{"compound": "Sc4InGaS2", "space_group": "P-6m2, No. 187", "system": "superlattice with a 1 + 1 repeat", "method": "HSE06", "density of states within about 0.4 eV of the Fermi level [states/eV per atom]": 0.409}
{"compound": "AlB2-type CrB2", "space_group": "P6/mmm, No. 191", "measured": "ordered moment 0.5 μB (hexagonal C32 (AlB2-type), single crystal, for Cr, neutron scattering)", "method": "HSE06", "density of states within about 0.4 eV of the Fermi level [states/eV per atom]": 0.178, "spin polarisation near the Fermi level [%]": 29.56, "largest spin moment on one atom [μB]": 2.235}
{"compound": "trigonal BaSi2", "space_group": "P-3m1", "method": "r2SCAN", "density of states within about 0.4 eV of the Fermi level [states/eV per atom]": 0.295}
{"compound": "CrMoP2", "space_group": "P-3m1, No. 164", "system": "superlattice with a 3 + 3 repeat", "method": "PBEsol", "density of states within about 0.4 eV of the Fermi level [states/eV per atom]": 0.546}